DFT results

Q: What does HSE06 give for MnGa2O4 (Imma)?
A: The computed direct gap Eg^dir is 1.33 eV.

Q: What does r2SCAN give for mawsonite (Cu6Fe2SnS8)?
A: The computed direct gap Eg^dir is 0.47 eV.

Task: estimate the HSE06 result for CuMgInTe3 (C2221).
Answer: computed direct gap Eg^dir 1.52 eV, computed SOC-corrected band gap 1.29 eV, ρ 5.13 g/cm^3 and formation energy ΔEcp relative to the most competing phases 12 meV per atom

Task: estimate the HSE06 result for Li2B2S5 (C2/c).
Answer: computed direct gap Eg^dir 3.62 eV

Q: What does HSE06 give for Ag2HgGeSe4 (I-42m)?
A: The computed direct gap Eg^dir is 0.49 eV.

Q: What does HSE06 give for Ba2In2O5 (Pbca)?
A: The computed direct gap Eg^dir is 3.38 eV.
In experiments on Ba2In2O5 (Ima2), the optical gap is 2.94 eV (at an unstated temperature, by diffuse reflectance spectroscopy, on a polycrystal).

Task: estimate the HSE06 result for Sr2AgCoN2 (Pmmm).
Answer: computed direct gap Eg^dir 1.45 eV

Task: estimate the HSE06 result for ScInTe3 (Cmc21).
Answer: computed direct gap Eg^dir 1.27 eV

Q: What does HSE06 give for ThNF (R-3m)?
A: The computed direct gap Eg^dir is 3.29 eV.
As measured, it has a band gap of 3.0 eV (approximate experimental value).

Q: What does HSE06+D3 give for Ti(NO3)4 (P21/c)?
A: The computed direct gap Eg^dir is 4.80 eV, the ρ is 2.18 g/cm^3 and the formation energy ΔEcp relative to the most competing phases is -41 meV per atom.
Experimentally, Ti(NO3)4 (P21/c) has a density of 2.16 g/cm³.

Task: estimate the HSE06 result for K2ZrTe3 (P21/c).
Answer: computed direct gap Eg^dir 0.73 eV

Q: What does HSE06 give for Al4SnSb2Se (I-42m)?
A: The computed direct gap Eg^dir is 1.57 eV.

Task: estimate the HSE06 result for beta-VO(SO4).
Answer: computed direct gap Eg^dir 3.43 eV

Task: estimate the r²SCAN+U result for CuFe2Ti3(PO4)6 (P1).
Answer: computed direct gap Eg^dir 1.09 eV

Task: estimate the HSE06 result for Cs3LaSb2O6 (P-3m1).
Answer: computed direct gap Eg^dir 4.04 eV

Task: estimate the HSE06 result for CaHfO3 (R3c).
Answer: computed direct gap Eg^dir 6.41 eV

Q: What does HSE06 give for Ag2S3 (C2/c)?
A: The computed direct gap Eg^dir is 2.34 eV, the computed SOC-corrected band gap is 2.27 eV, the ρ is 3.85 g/cm^3 and the formation energy ΔEcp relative to the most competing phases is 90 meV per atom.

Task: estimate the r2SCAN result for antifluorite Be2C.
Answer: computed direct gap Eg^dir 4.64 eV

Task: estimate the HSE06 result for Ba2CrNbO6 (P63/mmc).
Answer: computed direct gap Eg^dir 3.23 eV

Task: estimate the r2SCAN result for InAl2P3 (Cc).
Answer: computed direct gap Eg^dir 2.15 eV

Task: estimate the HSE06 result for HfSnO4 (Cmmm).
Answer: computed direct gap Eg^dir 4.17 eV

Task: estimate the HSE06+D3 result for HgZnS2 (R3m).
Answer: computed direct gap Eg^dir 1.49 eV, ρ 6.25 g/cm^3 and formation energy ΔEcp relative to the most competing phases 36 meV per atom

Task: estimate the HSE06 result for SrCuScTe3 (Cmcm).
Answer: computed direct gap Eg^dir 1.24 eV, ρ 5.73 g/cm^3 and formation energy ΔEcp relative to the most competing phases -4 meV per atom

Task: estimate the HSE06 result for Gd6IrO12 (R-3).
Answer: computed direct gap Eg^dir 2.10 eV and computed SOC-corrected band gap 1.88 eV

Task: estimate the HSE06 result for InGeSe3 (R-3).
Answer: computed direct gap Eg^dir 1.91 eV, computed SOC-corrected band gap 1.71 eV, ρ 4.97 g/cm^3 and formation energy ΔEcp relative to the most competing phases -13 meV per atom

Q: What does HSE06 give for ordered GaAs0.5P0.5 (P-4m2)?
A: The computed direct gap Eg^dir is 1.93 eV, the computed SOC-corrected band gap is 1.85 eV, the ρ is 4.71 g/cm^3 and the formation energy ΔEcp relative to the most competing phases is 9 meV per atom.
Measurements on GaAs0.5P0.5 (alloy, F-43m) find a smallest direct gap of 2.04 eV (polycrystal, 1e+17 carriers per cm³, 300 K, electroreflectance) and a band gap of 2.05 eV.

Task: estimate the HSE06 result for La5B4N9 (Pbcm).
Answer: computed direct gap Eg^dir 2.20 eV and computed SOC-corrected band gap 2.20 eV

Task: estimate the HSE06 result for P4Se3 (Pnma).
Answer: computed direct gap Eg^dir 2.44 eV

Q: What does r2SCAN give for ZnInPS (R3m)?
A: The computed direct gap Eg^dir is 1.24 eV.

Q: What does HSE06 give for Sr2CaO3 (P-3m1)?
A: The computed direct gap Eg^dir is 5.07 eV and the computed SOC-corrected band gap is 4.85 eV.

Task: estimate the r2SCAN result for DyAlCO (R-3m) (spin polarisation off) (remark: 4f levels left out).
Answer: computed direct gap Eg^dir 1.27 eV

Q: What does HSE06 give for TlZn3GaO6 (R3m)?
A: The computed direct gap Eg^dir is 2.03 eV.